Computed values

Y$_2$Al$_3$Si$_2$(001) slab (C2/m), 6.4-Å-thick slab | r2SCAN+SOC | computed VBM–CBM gap 0.00 eV
Ga$_4$BNP$_4$(010) slab (Cm), 7.2-Å-thick slab | HSE03 | computed VBM–CBM gap 1.63 eV
Mg$_3$CuAl$_3$Ge$_2$(10$\bar{1}$0) slab (P$\bar{6}$2m), 11.6-Å-thick slab | DFT-HSE06 | computed VBM–CBM gap 0.00 eV
Co2PtNiCu4 (P3m1), (11-20) surface, 6.4 Å film | DFT-HSE06 | computed VBM–CBM gap 0.00 eV
Cd5Se2Te3 (Imm2), (100) surface, 4.5 Å film | DFT-HSE06 | computed VBM–CBM gap 2.74 eV [experiment: bulk CdSe0.4Te0.6 (alloy): band gap 1.32 eV (minimum of gap versus composition)]
Pb$_4$Sb$_2$O (I4mm) | TM | computed VBM–CBM gap 0.00 eV
Ti4Pd4Au3 (I4/mmm), (101) surface, 9.9 Å film | DFT-PBEsol | computed VBM–CBM gap 0.00 eV
VO2 (P-1) | DFT-HSE06 (remark: doubtful) | computed VBM–CBM gap 1.74 eV [experiment: band gap 0.6 eV (infrared micro-reflectance and micro-ellipsometry)]